- TeMoO6 (space group P4mm): PET-OMAD-S (machine-learned potential) V/N 14.3 Å³/atom
- Ge5Si9 (space group R3m), +1% biaxial strain in the (10-10) plane: RPBE direction-averaged hole mass m_h (harmonic mean) 0.173 m0
- DyLaNi8B2 (space group P6/mmm): DFT-PBE V/N 12.7 Å³/atom
- CuAu-ordered GaAlAs2: DFT-PBEsol calculated band gap E_g 0.82 eV
- Cs2Sn2Cl5Br (space group Cmmm): PET-OMAD-S (machine-learned potential) V/N 34.2 Å³/atom
- NiI2 (space group C2/m), -0.8% uniaxial strain along [100]: rVV10 lattice constant a 6.835 Å, cell length b 3.998 Å, lattice parameter c 6.484 Å, theoretical density 5.857 g/cm3, average distance from each atom to its closest neighbor 2.751 Å, d_min(I–first shell) 2.751 Å [measured: NiI2 (C2/m): a = 6.765, b = 3.919 Å (quoted from Kuindersma, on the paper's own axes); unstrained NiI2 (hexagonal, R-3m): density = 5.834 g/cm³]
- GeSi2 (space group P3m1), -2% uniaxial strain along [0001]: DFT-PBEsol mean transverse normal strain 0.370 %
- Cu3Au-type TiPt3: DFT-PBEsol K_0 268 GPa
- Ti (space group Im-3m): optB88-vdW (remark: doubtful: the cell is unstable against strain in DFT) single-crystal elastic constant C11 98.19 GPa, single-crystal elastic constant C12 114.9 GPa, single-crystal elastic constant C44 33.63 GPa
- Hg2TiO4 (space group I4/mmm): PW91 calculated band gap E_g 0.00 eV
- Ca2CdGe (space group Fmmm): DFT-PBE D(E) averaged from about 0.4 eV below to about 0.4 eV above E_F 0.396 states/eV per atom
- HfVO4 (space group P21): DFT-PBEsol D(E) averaged from about 0.4 eV below to about 0.4 eV above E_F 0.413 states/eV per atom, spin polarization ratio near the Fermi energy 97.04 %, highest spin moment of any atom 0.779 μ_B
- Co2AgAl3 (space group Cm), at 3 GPa: DFT-PBE D(E) averaged from about 0.2 eV below to about 0.2 eV above E_F 0.535 states/eV per atom
- TiAl (space group P-6m2): DFT-PBEsol (remark: doubtful) magnetic moment per atom 0.00 Bohr magnetons per atom
- Ge2Sb4Se3Te5 (space group R3m): HSEsol (remark: doubtful: the step to a band edge, which was taken from another method's bands, may not hold here) calculated band gap E_g 0.27 eV
- NaLiNb2O6 (space group R3), +3% shear strain between [0001] and [11-20]: PET-OMat-S (machine-learned potential) energy relative to the unstrained structure 0.694 meV atom⁻¹, shear stress 0.590 GPa
- PbGe4STe4 (space group R3m): rVV10 direction-averaged hole mass m_h (harmonic mean) 0.337 m0
- Zn5S4Te (space group R3m): Stillinger-Weber (force field) single-crystal elastic constant C44 25.21 GPa
- NbSiC2 (space group P63mc): PET-MAD-S 1.6 (machine-learned potential) lowest ω_opt(Γ) (< 0 if imaginary) 93.59 cm-1
- Bi2Te3, two-dimensional (2D) nanosheet, -0.5% biaxial strain in its plane: DFT-PBEsol ionization energy 5.38 eV
- YLuSe2F2 (space group R-3m), -1.6% biaxial strain in the (0001) plane: r²SCAN+D3(BJ) calculated direct gap E_g,dir 2.938 eV
- Zn3GaAlO6 (space group R3m), +3% uniaxial strain along [0001], other dimensions held: DFT-PBEsol average distance from each atom to its closest neighbor 1.959 Å, d_min(O–first shell) 1.822 Å, first-shell O bond distance (max.) 2.073 Å
- Pt3NiSi4 (space group P21/m): PET-OMat-S (machine-learned potential) V/N 14.5 Å³/atom
- Mn2Rh2SbBi3 (space group Pm): DFT-PBE magnetic moment per atom 0.00 Bohr magnetons per atom
- LaGa2 (space group P6/mmm), -0.5% biaxial strain in the (0001) plane: DFT-PBEsol D(E) averaged from about 0.2 eV below to about 0.2 eV above E_F 0.560 states/eV per atom, average electron speed at the Fermi level 4.569 10⁵ m/s, energy relative to the unstrained structure 0.710 meV atom⁻¹, mean in-plane stress σ_∥ (positive = tensile) -0.917 GPa
- Co3Ni3P2As4 (space group Cm): MACE-MPA-0 (machine-learned potential) arithmetic mean of the Voigt and Reuss shear moduli 63.46 GPa, E_Hill 166.5 GPa
- PdTe2 (space group P-3m1), at 6 GPa: rSCAN (remark: doubtful) average electron speed at the Fermi level 6.881 10⁵ m/s
- Al5InN6 (space group P31m), -1.5% biaxial strain in the (0001) plane: DFT-PBE lowest ω_opt(Γ) (< 0 if imaginary) 166.5 cm-1
- TiNiSi (space group F-43m), +0.8% uniaxial strain along [111]: DFT-PBE lowest ω_opt(Γ) (< 0 if imaginary) 287.9 cm-1
- Hf2SnSiO8 (space group I-4m2): DFT-PBE electron effective mass m* 0.54 m0
- MgLiBi (space group P4/nmm): DFT-PBEsol V/N 22.7 Å³/atom
- MgCdZn2O4 (space group Amm2), +2.4% biaxial strain in the (001) plane, other dimensions held: DFT-PBE electron effective mass m* 0.17 m0